compound	space group	case	lab value	functional	remark	calculated band gap [eV]
Sn5STe4	Imm2	-1.5% biaxial strain in the (100) plane	-	DFT (r2SCAN)	doubtful: the gap is so narrow that the bands may be crossed or inverted	0.0
HfNi₂Ge₂	No. 139	-	-	hybrid DFT (HSE06)	-	0.0
Lu3IrCo2	P-3m1	on the lattice of Sc3IrCo2	-	DFT (r2SCAN)	-	0.0
WCa₂SeO₈	No. 13	-	-	DFT (PBEsol)	-	3.5
Ni₁₃Pd₂	No. 2	with the lattice vectors of Pd₂Cu₁₃	-	DFT (r2SCAN)	-	0.0
IrKS₂	No. 166	-	-	hybrid DFT (HSE06)	-	2.3
CoTa₈	No. 139	ε_biax = -3% in the (001) plane, all other strains zero	-	hybrid DFT (HSE06)	-	0.0
BiK₃As₆Se₁₂	No. 147	under uniaxial strain of +2% in the [11̄00] direction	-	TM	-	1.5
hexagonal FeGe	P6/mmm	+1.6% uniaxial strain along [11-20]	unstrained FeGe (hexagonal kagome (CoSn type), P6/mmm): band gap 0 eV (metallic, no gap)	PBEsol+DMFT	-	0.0
ZrAl₂BaO₆	No. 14	pressure: 2.5 GPa	-	DFT (r2SCAN)	-	4.6
AlCuNi	No. 74	pressure: 3 GPa	-	HSEsol	-	0.0
Ti3Al	P63/mmc	-	band gap 0 eV (metallic, no gap)	SCAN+rVV10	-	0.0